According to DFT-PBEsol, t-zirconia (remark: without LO-TO splitting) has a highest Γ-point phonon frequency of 641 cm⁻¹. In experiments on it, the highest zone-centre phonon is 648 cm⁻¹ (tetragonal, powder, Raman spectroscopy).

According to GW (G0W0@PBEsol), indium phosphide in Pm-3m has a calculated Eg of 0.00 eV. In the lab, InP (phase not stated) shows a band gap of 1.35 eV (p-type layer).

According to DFT-r2SCAN, rock-salt indium arsenide in Fm-3m (at 4 GPa) has an electronic density of states near the Fermi level (within about 0.2 eV) of 0.508 states/eV per atom and a mean magnitude of the group velocity on the Fermi surface of 8.234 10⁵ m/s.

At the DFT-r2SCAN level, Rb2TaNbO6 in Imm2 (+3.38% shear strain between [010] and [100]) (remark: doubtful) shows a harmonic average of the effective mass of holes over crystal directions of 1.654 m_e.

According to DFT-HSE06, Cu2Bi in P6_3/mmc has an electronic density of states near the Fermi level (within about 0.2 eV) of 0.285 states/eV per atom.

At the HLE17 level, CdSiN2 in I-42d (-1.2% biaxial strain in the (001) plane) shows a calculated Eg of 2.29 eV.

At the DFT-r2SCAN level, CoPtSi in P6_3/mmc shows a mean atomic volume of 12.3 Å³ per atom.

At the DFT-r2SCAN level, Cs2RbTaS2Se2 in Cmm2 shows a harmonic average of the effective mass of holes over crystal directions of 2.020 m_e and a relative energy E_rel (reference: Fmm2 ordering) of -8.901 meV/atom.

According to MACE-MPA-0 (machine-learned potential), ZrRuSi in P-62m (+3% uniaxial strain along [11-20]) has an energy difference ΔE with respect to the unstrained lattice of 9.181 meV/atom and a uniaxial stress (tension positive) of 6.067 GPa.

According to DFT (LDA), Co5Al in P4/mmm has an electronic density of states near the Fermi level (within about 0.2 eV) of 1.277 states/eV per atom, a spin polarization P close to the Fermi level of -71.86 % and a maximum local spin moment of 1.648 μ_B.

At the DFT-PBEsol level, Tl2SnF6 in Fm-3m shows a calculated Eg of 4.29 eV.

At the DFT-PBEsol level, MoCoIrGe in F-43m shows a mean atomic volume of 13.2 Å³ per atom.